crystal & symmetry & system & method & remark & result & experimental value \\
\hline
Ba$_2$PbGeF$_{12}$ & C2/m, #12 & uniaxial strain ε = -4.5% along [010] & PBEsol & doubtful & hole mass (harmonic mean over directions) 3.485 m_e & - \\
YAl$_3$N$_4$ & Cmmm, #65 & - & HSE06 & - & calculated band gap 2.9 eV & - \\
Pb2Al3 & Immm & - & PBEsol & - & density of states within about 0.2 eV of the Fermi level 0.431 states/eV per atom & - \\
Er$_2$Mn$_6$P$_3$ & I4$_1$/amd, #141 & - & PBE & 4f levels left out & calculated gap between filled and empty bands at the mesh's k-points, which can be wider than the band gap (0 if under 0.1 eV) 0.00 eV & - \\
GdN & Fm-3m, #225 & under biaxial strain of -0.5% in the (110) plane & PBE & - & density 9.251 g/cm³; mean distance to the nearest neighbour 2.480 Å; shortest distance from Gd to its first shell of neighbours 2.480 Å; longest distance from Gd to its first shell of neighbours 2.490 Å; strain normal to the (110) plane 0.282 % & unstrained GdN (NaCl type, Fm-3m): density 9.1 g/cm³ \\
Pb5STe4 & I4/mmm & at 1.5 GPa & r2SCAN+rVV10 & - & calculated band gap 0.6 eV & - \\
β-tridymite SiO$_2$ & P6$_3$/mmc, #194 & - & HSE06 & - & calculated band gap 7.2 eV & SiO2 (phase not stated): band gap 9.0 eV (indirect) \\
Ni2CuSn & Fm-3m & - & SevenNet-l3i5 (machine-learned potential) & - & volume 13 Å³/atom & volume 13.05 Å³/atom (diffraction) \\
Ba$_2$ZrSi$_2$O$_8$ & P4bm, #100 & - & PBE & - & volume 16 Å³/atom & - \\
cubic perovskite CsCdBr$_3$ & Pm-3m, #221 & - & PBEsol+D3 & doubtful & hole mass (harmonic mean over directions) 0.460 m_e & - \\
Sn4S5SeTe2 & Cm & - & PBEsol & - & lattice constant a 13.23 Å; lattice constant b 7.330 Å; lattice constant c 7.819 Å; density 5.215 g/cm³; mean distance to the nearest neighbour 2.644 Å; β of the conventional cell 125.5 ° & - \\
WTiO$_4$ & P2$_1$/c, #14 & - & PBEsol & - & density of states within about 0.4 eV of the Fermi level 0.527 states/eV per atom & - \\
Mg$_4$ZnSe$_5$ & C2/m, #12 & - & r2SCAN & - & mean electron mass 0.31 m_e & - \\
TaNbN$_2$ & P-6m2, #187 & - & PET-OMAD-S (machine-learned potential) & - & lowest optical phonon at the zone centre (negative if imaginary) 168.3 cm⁻¹ & - \\
H2NiO2 & P-3m1 & at 2 GPa & rSCAN & - & largest spin moment on one atom 1.656 μB & H2NiO2 (beta, brucite type, P-3m1) at ambient pressure: ordered moment 2 μB (powder, for Ni, neutron diffraction) \\
A15 Mo$_3$Si & Pm-3n, #223 & - & TPSS & - & calculated band gap 0.0 eV & band gap 0 eV (a metal, no gap) \\